GdCuGa3 (I4mm): theory against experiment

Lattice constant c
- measured: 10.533 Å (293 K, diffraction)
- calculated, PBEsol: 10.39 Å

Lattice constant a
- measured: 4.119 Å (293 K, diffraction)
- calculated, PBEsol: 4.099 Å

Volume
- measured: 17.87 Å³/atom (293 K, diffraction)
- calculated, PBEsol: 17.46 Å³/atom
- calculated, r2SCAN: 17.79 Å³/atom
- calculated, r2SCAN+rVV10: 17.56 Å³/atom
- calculated, PET-OMat-S (machine-learned potential): 18.39 Å³/atom